Simulation summary

Q: What does r2SCAN+rVV10 give for GaBi3Te6 (C2/m)?
A: The average volume per atom is 34.5 Å^3/atom.

Task: estimate the r2SCAN result for Os3MnLi (P4/nmm).
Answer: average volume per atom 15.1 Å^3/atom

Task: estimate the r2SCAN result for Sr5O3 (Cmcm).
Answer: average volume per atom 27.3 Å^3/atom

Q: What does r2SCAN give for CaNF (P4/nmm)?
A: The average volume per atom is 12.8 Å^3/atom.

In the lab, LiFeP2O7 (P21) shows a volume of 11.51 Å³/atom (diffraction).
Task: estimate the r2SCAN+U result for LiFeP2O7 (C2).
Answer: average volume per atom 10.6 Å^3/atom

Task: estimate the r2SCAN+rVV10 result for SnNiMg2 (F-43m).
Answer: average volume per atom 17.1 Å^3/atom

Q: What does r2SCAN+rVV10 give for Pb4OS3 (Pm-3m)?
A: The average volume per atom is 24.4 Å^3/atom.

Task: estimate the r2SCAN+U result for VNb2O5 (P-1).
Answer: average volume per atom 12.0 Å^3/atom